Simulation summary

Task: estimate the DFT-r2SCAN result for rhombohedral GaIn₄AsSb₄ [R3̄m].
Answer: DOS near E_F (about ±0.2 eV) 0.584 states/eV per atom

Q: What does DFT-PBE give for rhombohedral ZnSiN₂ (zinc silicon nitride) [R3m] (-3% biaxial strain parallel to (0001))?
A: The lowest zone-center optical phonon frequency (negative if imaginary) is 159.5 cm⁻¹.

Measurements on Si3N4 (Fd-3m) find a band gap of 4.8 eV (cubic spinel, powder, soft X-ray absorption and emission spectroscopy).
Task: estimate the HSEsol result for cubic trisilicon tetranitride.
Answer: computed minimum vertical band gap 4.706 eV

Q: What does DFT-r2SCAN give for trigonal Sb₅GaN₄As₂ [P31m]?
A: The volume per atom is 21.1 A^3/atom.